Calculations on Ba1 Ga2 N4 Si1 (I-42m, #121) with DFT (PBEsol) yield an average volume per atom of 12.8 Å³/atom.

Calculations on Ti4MoAl3 (P4/mmm) with DFT (r2SCAN) yield a density of states within about 0.2 eV of the Fermi energy of 0.668 states/eV per atom.

With PET-OMAD-S (machine-learned potential), we obtain for Ga2 H2 Sr1 (P-3m1, #164) an average volume per atom of 15.0 Å³/atom. Experimentally, Ga2 H2 Sr1 (P-3m1) has a volume of 15.71 Å³/atom (diffraction).

Calculations on Nb1 Si6 V2 (C222, #21) with PET-OMat-S (machine-learned potential) yield an average volume per atom of 13.5 Å³/atom.

With hybrid DFT (HSE06), we obtain for C6 Si5 Ti1 (P3m1, #156) (remark: without LO-TO splitting) a maximum zone-center phonon frequency (no LO-TO splitting) of 934 cm-1.

With r2SCAN+D4, we obtain for Ca2 O6 Sr1 Te1 (R-3, #148) an effective mass of electrons of 0.50 m_0.

Calculations on Al1 Ga1 In2 S4 (C2, #5) with GW (G0W0 from r2SCAN) yield a calculated band gap of 1.09 eV.

Calculations on Al3 Ga1 P3 Sb1 (Cm, #8) (-3% uniaxial strain along [010]) with DFT (PBEsol) yield an average volume per atom of 22.0 Å³/atom.

With PET-MAD-S 1.6 (machine-learned potential), we obtain for Ag1 Bi1 F2 Se1 (Cmcm, #63) an average volume per atom of 21.6 Å³/atom.

Calculations on K2TlCl3 (Immm) (+0.5% biaxial strain in the (100) plane) with DSH yield a calculated band gap of 6.58 eV.

With DFT (PBEsol), we obtain for Ge1 Hf1 O4 (I4_1/a, #88) (-1.2% uniaxial strain along [100]) an average volume per atom of 10.2 Å³/atom. As measured, unstrained Ge1 Hf1 O4 (I41/a) has a volume of 10.34 Å³/atom (diffraction).

Calculations on In1 N6 Sc2 Y3 (C2/m, #12) with DFT (PBEsol) yield a lowest zone-center optical phonon frequency (negative if imaginary) of -48.91 cm-1.

Calculations on Fe3 Si1 (Fm-3m, #225) (-2.4% uniaxial strain along [001]) with DFT-LDA yield a density of states within about 0.2 eV of the Fermi energy of 1.049 states/eV per atom, a mean carrier speed at the Fermi energy of 1.681 10⁵ m/s, a spin polarisation near the Fermi level of 46.27 %, a highest spin moment of any atom of 2.261 μ_B, an E_strained − E_unstrained of 3.555 meV/atom and a uniaxial stress (tension positive) of -4.946 GPa. Experiment gives unstrained Fe3 Si1 (DO3, Fm-3m) an ordered moment of 2.2 μB (for Fe, Fe [B] site, 8 Fe neighbours).

Calculations on Pb3 S2 Te2 Zn1 (R3m, #160) with hybrid DFT (HSE06) yield a density of 5.792 g/cc, an average distance from each atom to its closest neighbor of 2.749 Å, a cell parameter a of 4.363 Å, a unit-cell parameter c of 52.51 Å and a ⟨dNN⟩ (Pb site, 4-fold coordination) of 2.999 Å.

Calculations on Al1 Co1 Ir1 Sc1 (F-43m, #216) with TPSS (remark: doubtful: it includes the strain energy of another functional's geometry) yield a formation energy per atom of -0.76 eV per atom.

With optB88-vdW, we obtain for Zr6AlGa2C3 (C2/m) a formation energy per atom of -0.80 eV per atom.